tetragonal Hf3P (I-4), (110)-oriented surface | r²SCAN | γ_surf 2.0 J/m²
Pbca ZnSb(001)/Fm-3m MgO(100) stack | r2SCAN+rVV10 with HSE06 band edges | valence band offset (ZnSb relative to MgO) 1.96 eV | conduction band offset (ZnSb relative to MgO) -4.07 eV
P-3m1 CaO2H2(0001)/R-3m Cs2O(0001) stack | r2SCAN+rVV10 with HSE06 band edges | valence band offset (CaO2H2 relative to Cs2O) -3.70 eV | conduction band offset (CaO2H2 relative to Cs2O) 0.176 eV
P212121 BaGeO3(001)/R-3m RbPrSe2(0001) stack | r2SCAN+rVV10 with HSE06 band edges (remark: 4f levels left out) | valence band offset (BaGeO3 relative to RbPrSe2) -3.93 eV | conduction band offset (BaGeO3 relative to RbPrSe2) -0.937 eV
strontium gehlenite (Al2Sr2SiO7), (101)-oriented surface | r²SCAN | γ_surf 1.1 J/m²
Pm-3m KZnF3(110)/F-43m InP(110) | r2SCAN+rVV10 | separation work 0.876 J/m² | d_min (film–substrate) 2.21 Å | dipole potential step across the interface 0.202 eV
Fm-3m Na2O(111) on Fm-3m CaF2(111) | r2SCAN+rVV10 with HSE06 band edges | valence band offset (Na2O relative to CaF2) 4.13 eV | conduction band offset (Na2O relative to CaF2) -1.77 eV
monolayer PtSeS stacked on monolayer PtSeTe | r2SCAN+rVV10 with HSE06 band edges | conduction band offset (PtSeS relative to PtSeTe) -0.552 eV
Bi(0001) on AlF3(11−20) | r2SCAN+rVV10 with HSE06 band edges | E_c − E_F at the interface 1.71 eV
InAs/Al0.5625Ga0.4375Sb on In0.6875Ga0.3125As(001) | HSE06+SOC | conduction band offset (Al0.5625Ga0.4375Sb relative to InAs) 1.17 eV | valence band offset (InAs relative to Al0.5625Ga0.4375Sb) -0.454 eV | computed band gap E_g of InAs 0.318 eV | computed band gap E_g of Al0.5625Ga0.4375Sb 1.03 eV
Ta(110) on rutile-structured TiO2(100) | r2SCAN+rVV10 | equilibrium interface separation d_eq 1.36 Å
trigonal Cu2SrSiS4 (P3121) | HSE | computed smallest direct gap 3.30 eV | computed band gap in the presence of spin-orbit coupling 3.29 eV [experiment: band gap = 3.04 eV (powder, 295 K, diffuse reflectance)]
Fm-3m Rb2TeCl6(111) on P63/mmc CaIn2P2(0001) | r2SCAN+rVV10 with HSE06 band edges | valence band offset (Rb2TeCl6 relative to CaIn2P2) -1.29 eV | conduction band offset (Rb2TeCl6 relative to CaIn2P2) 0.645 eV
Zr3P (Pnma), (001) surface | r²SCAN | WF 3.7 eV
R-3m Pt3Te4(0001)/Fd-3m C(110) stack | r2SCAN+rVV10 with HSE06 band edges (remark: this method failed a lab check: a barrier's change between two metals on one substrate) | E_c − E_F at the interface 3.73 eV | E_F − E_v at the interface 1.58 eV
P6/mmm ThIr5(0001) on F-43m AlSb(100), fit 3 | r2SCAN+rVV10 with HSE06 band edges (remark: this method failed a lab check: a barrier's change between two metals on one substrate) | E_c − E_F at the interface 1.11 eV | E_F − E_v at the interface 0.445 eV